DFT results

Pu4C2Br5 in C2/m | r2SCAN+rVV10 | carbon site moment: -0.10 Bohr magnetons
GaMnNi₂ in I4/mmm | r2SCAN | nickel site moment: 0.59 Bohr magnetons | manganese site moment: 3.62 Bohr magnetons | gallium site moment: -0.04 Bohr magnetons; vs experiment: GaMnNi2 (Fm-3m): ordered moment 3.05 μB (for Mn, 220 K, powder neutron diffraction); GaMnNi2 (L2_1, Fm-3m): ordered moment 0.24 μB (for Ni, extrapolated to 0 K by fit, polarised neutron scattering)
C₁₄H₁₆FeN₂O₆ in P2₁/c | r2SCAN+rVV10 | iron site moment: 3.54 Bohr magnetons
SnAuMn in F-43m | r2SCAN | manganese site moment: 4.25 Bohr magnetons | gold site moment: 0.04 Bohr magnetons | tin site moment: -0.08 Bohr magnetons; vs experiment: ordered moment 3.8 μB (for Mn)
NH₄ReCl₆ in C2/c | r2SCAN+rVV10 | rhenium site moment: 1.24 Bohr magnetons
LaSr₃ in P6₃/mmc | r2SCAN | strontium site moment: 0.11 Bohr magnetons | lanthanum site moment: 0.50 Bohr magnetons
Fe₃As in Pm-3m | r2SCAN | iron site moment: 2.92 Bohr magnetons
Ga₆Ir₅Co in Cmmm | r2SCAN | cobalt site moment: 1.30 Bohr magnetons
Co2Ir in Pnma | r2SCAN | iridium site moment: 0.78 Bohr magnetons
VTi₃Se₆ in R-3 | r2SCAN | vanadium site moment: 2.13 Bohr magnetons
CoMn₂CrN in P4/mmm | r2SCAN | chromium site moment: -2.33 Bohr magnetons | manganese site moment: 3.16 Bohr magnetons | cobalt site moment: 1.95 Bohr magnetons
CoNiHgF₆ in P-31c | r2SCAN+U | nickel site moment: -1.75 Bohr magnetons | cobalt site moment: 2.64 Bohr magnetons